Simulation summary

Calculations on pyrite FeS2 with revTPSS yield a lattice constant a of 5.374 Å. As measured, FeS2 (Pa-3) has a = 5.4 Å (pyrite).

Calculations on NaAsS2 (P21/c, No. 14) with AM05 yield a theoretical least direct gap of 1.37 eV. Experiment gives it a band gap of 2.23 eV.